Computed values

cubic LuCu4In in F-43m, cubic was studied in LAK, where its D(E) averaged from about 0.2 eV below to about 0.2 eV above E_F equals 0.100 states/eV per atom.

orthorhombic Li2Se in Fdd2, orthorhombic was studied in DFT-r2SCAN (remark: without LO-TO splitting), where its highest phonon wavenumber at q = 0 (without LO–TO splitting) equals 426 cm⁻¹.

rhombohedral CdGa2Te4 in R-3m, rhombohedral (cell parameters taken from MgGa2Te4) was studied in HSE06+D3(BJ) (remark: doubtful), where its computed electronic band gap equals 0.43 eV.

In the lab, GaTe (P63/mmc) shows a smallest direct gap of 1.45 eV (film, optical transmission). hexagonal GaTe (under uniaxial strain of +2.4% in the [1-100] direction, other dimensions fixed) was studied in DFT-r2SCAN, where its computed electronic band gap equals 0.49 eV.